DFT results

compound	space group	system	theory	remark	result	experiment
In5Al2N3P4	R3m	-	r²SCAN	-	V/N 20 Å^3/atom	-
ScPtNS	P4/mmm	-	PBEsol	doubtful: two programs disagree under PBEsol	reflectance at 589 nm 48.55 %; extinction coefficient at 589 nm 2.526	-
CsLaSn2O6	P4/mmm	-1.5% uniaxial deformation along [001]	PBEsol	-	V/N 14 Å^3/atom	-
Ti6CrSb2	Amm2	+2% uniaxial strain along [001], other dimensions held	WC	-	average DOS within approximately ±0.2 eV of the Fermi level 1.107 states/eV per atom	-
In3BN2P2	P3m1	-	r²SCAN	-	unit-cell edge length a 3.592 Å; lattice parameter c 12.22 Å; mass per unit volume 5.414 g/cm3; mean nearest-neighbour distance 2.047 Å; smallest first-neighbour distance of boron 1.538 Å; d_max from B to its first coordination shell 1.538 Å	-
Ni3S	C2/m	-	PBEsol	-	average DOS within approximately ±0.2 eV of the Fermi level 0.949 states/eV per atom	-
Fe3SnS2	P63/mmc	-	LDA	-	c13 14.10 GPa; c33 39.41 GPa; c44 11.27 GPa; highest spin magnetic moment among all atomic sites 2.530 μ_B; magnetocrystalline anisotropy energy E_MCA (positive favors an easy axis) 0.041 meV per atom; MCA energy density (+ easy axis, − easy plane) 0.403 MJ/m³	-
SrSbS4	P-1	+1.5% biaxial strain in the (001) plane	PBEsol	-	strain-induced change in total energy 1.354 meV per atom; direction-averaged in-plane stress σip (positive for tension) 0.608 GPa	-
CuCrTe2	Cm	-	N12	not the ground state	average DOS within approximately ±0.4 eV of the Fermi level 0.367 states/eV per atom; highest spin magnetic moment among all atomic sites 2.855 μ_B	-
Ta3VCo2	Fmm2	+1% uniaxial deformation along [001]	HSE06	-	V/N 15 Å^3/atom	-
W18O49	P2/m	+1.5% biaxial strain in the (001) plane	PBEsol	-	V/N 13 Å^3/atom	unstrained W18O49 (P2/m): volume = 13.13 Å³/atom (diffraction)
Sr2Zn2GeSn	P-6m2	-	HSE12s	-	bulk modulus B 43 GPa	-